Computed values

Task: estimate the PBEsol+SOC result for tetragonal Au₂CeSi₂ (I4/mmm).
Answer: net spin moment 0.11 μ_B/atom

Task: estimate the LDA+U result for copper(II) selenite (CuSeO$_{3}$) (No. 2) (remark: not the ground state).
Answer: net spin moment 0.20 μ_B/atom
When CuSeO3 (Pnma) is measured, the saturation moment per atom is 0.16 μB (powder, SQUID magnetometry in 1 T).

Q: What does DFT (r2SCAN) give for MgCeSn (No. 139) (ε$_{biax}$ = +3% in the (100) plane)?
A: The net spin moment is 0.39 μ_B/atom.

Q: What does DFT (LDA) give for Mn2Fe4Al3In3 (I4/mmm)?
A: The net spin moment is 1.09 μ_B/atom.

Task: estimate the TASK result for K$_{2}$CoF$_{2}$Br$_{2}$ (No. 12).
Answer: net spin moment 0.43 μ_B/atom

Q: What does SCAN give for 1T-Li$_{2}$NiO$_{2}$?
A: The net spin moment is 0.40 μ_B/atom.

Task: estimate the DFT (PBEsol) result for Ga2CrN3 (C2/m).
Answer: net spin moment 0.00 μ_B/atom

Task: estimate the TASK result for NiZrO3 (R-3) (+1.5% biaxial strain in the (10-10) plane).
Answer: net spin moment 0.40 μ_B/atom

Task: estimate the mBEEF result for Heusler FeCo$_{2}$Ga (ε$_{biax}$ = +2.4% in the (001) plane).
Answer: net spin moment 1.26 μ_B/atom
As measured, unstrained FeCo2Ga (Fm-3m) has a saturation moment per atom of 1.29 μB.

Task: estimate the r2SCAN+rVV10 result for Ag$_{2}$CoSnS$_{4}$ (No. 121) (ε$_{biax}$ = -1.6% in the (100) plane).
Answer: net spin moment 0.00 μ_B/atom

Q: What does DFT (PBEsol) give for Ir$_{5}$Co (No. 123)?
A: The net spin moment is 0.00 μ_B/atom.

Task: estimate the DFT (PBEsol) result for SrFeF$_{6}$ (No. 148) (remark: doubtful: two programs disagree under PBEsol).
Answer: net spin moment 0.50 μ_B/atom